Computed values

SrAgP (P6̄m2) by mBEEF => average volume per atom 23.9 Å³ per atom [experiment: SrAgP (P63/mmc): volume 23.09 Å³/atom (diffraction)]
LaTiAu₂Ga (I4̄m2) by optB86b-vdW => average volume per atom 21.1 Å³ per atom
CaCu2In (Pmma) by HSE06 => average volume per atom 19.8 Å³ per atom
Cs₂SrF₄ (I4/mmm), +0.5% (001) biaxial strain by HSE06 => average volume per atom 24.5 Å³ per atom
MgZn₃Sn₄As₈ (P1) by PBEsol => average volume per atom 25.6 Å³ per atom
Mg2ScNi3 (P4/mmm) by SG4 => average volume per atom 14.3 Å³ per atom
LaIrAs (I4₁md), +1% (100) biaxial strain by r2SCAN => average volume per atom 22.3 Å³ per atom
Zn₅S₂SeTe₂ (Cm) by HSE06 => average volume per atom 23.9 Å³ per atom
Cd₂Al₂Se₃Te₂ (P3̄m1) by PET-OMAD-S+D3(BJ) (machine-learned potential) => average volume per atom 25.5 Å³ per atom
wurtzite magnesium selenide (P6₃mc), +1.2% (112̄0) biaxial strain by r2SCAN-L => average volume per atom 26.2 Å³ per atom
PbCdSnTe₃ (Imm2) by r2SCAN => average volume per atom 31.8 Å³ per atom
InBiS₃ (C2/m) by HSE06+D3(BJ) => average volume per atom 23.9 Å³ per atom
Nb₂RuN (P6̄m2) by BLYP => average volume per atom 14.3 Å³ per atom
In4As3Sb (Amm2) by r2SCAN => average volume per atom 30.2 Å³ per atom
MgGa₂Te₄ (P4̄2m) by r2SCAN => average volume per atom 32.5 Å³ per atom
BiAsSe₃ (R3m) by rVV10 => average volume per atom 26.9 Å³ per atom
ordered Sc₀.₇₅Al₀.₂₅N (I4/mmm) by HSE06 => average volume per atom 10.7 Å³ per atom
V₆RuCo (Pm3̄) by PET-OMat-S (machine-learned potential) => average volume per atom 13.1 Å³ per atom
D022 VPd₃, +1% (001) biaxial strain by PBEsol => average volume per atom 14.1 Å³ per atom [experiment: unstrained VPd3 (I4/mmm): volume 14.34 Å³/atom (diffraction)]
GaAsO3 (R3m) by SevenNet-0+D3(BJ) (machine-learned potential) => average volume per atom 12.7 Å³ per atom
LiCuSc₂Se₄ (I4̄2m) by PBEsol => average volume per atom 24.6 Å³ per atom
Sr2SeH2 (I4/mmm) by PBEsol => average volume per atom 19.6 Å³ per atom
CaAg₂ (C2/m) by r2SCAN => average volume per atom 23.0 Å³ per atom [experiment: CaAg2 (Imma): volume 23.05 Å³/atom (diffraction)]
ordered HgS₀.₂Se₀.₈ (R3m) by Stillinger-Weber (force field) => average volume per atom 27.5 Å³ per atom